First-principles data

PdSn4 (Ccce), (110) surface, 8.6 Å film
functional: DFT-PBE
work function φ: 4.18 eV

face-centered cubic Rh, (111) facet, d_slab = 8.7 Å
functional: DFT-PBE
work function φ: 5.13 eV
measured: work function = 5.4 eV (fcc, (111) face)

CoPtCu5 (No. 8), (010) facet, d_slab = 3.9 Å
functional: DFT-PBEsol
work function φ: 4.73 eV

AlSb (No. 216), (110) facet, d_slab = 6.5 Å
functional: PBE+D3
work function φ: 4.77 eV
measured: work function = 4.86 eV (single crystal, (110) face, 300 K)

MoSi2-type Hf2Cu (I4/mmm), (100) surface, 6.3 Å film
functional: DFT-r2SCAN
work function φ: 3.35 eV

LiIn (No. 221), (110) facet, d_slab = 14.2 Å
functional: DFT-PBEsol
work function φ: 3.51 eV

Ti2WSi6, (100) thin film, ~8 Å slab cut parallel to the {001} planes of the tetragonal parent structure
functional: DFT-PBEsol
work function φ: 4.24 eV

HfZr3Sn4Te16, sheet
functional: DFT-r2SCAN
work function φ: 5.33 eV

HfSeTe (P3m1), sheet, 3 layers
functional: DFT (LDA)
remark: doubtful
work function φ: 5.05 eV

Si5C3 (No. 8), (010) facet, d_slab = 4.8 Å
functional: DFT-r2SCAN
work function φ: 4.79 eV

WVO4 (No. 65), (100) facet, d_slab = 13.3 Å
functional: DFT-PBE
work function φ: 4.67 eV

2H-LaBr2, two-dimensional structure, layer count 1
functional: DFT (LDA)
work function φ: 4.30 eV

W2CoPtP2 (No. 31), (100) facet, d_slab = 4.0 Å
functional: DFT-PBEsol
work function φ: 5.14 eV

HfVS4, sheet
functional: DFT-PBE
work function φ: 5.88 eV

TiNiS2 (No. 44), (010) facet, d_slab = 16.9 Å
functional: DFT-r2SCAN
work function φ: 4.93 eV

Li2CrO3 (No. 9), (010) facet, d_slab = 12.7 Å
functional: DFT-r2SCAN
work function φ: 5.34 eV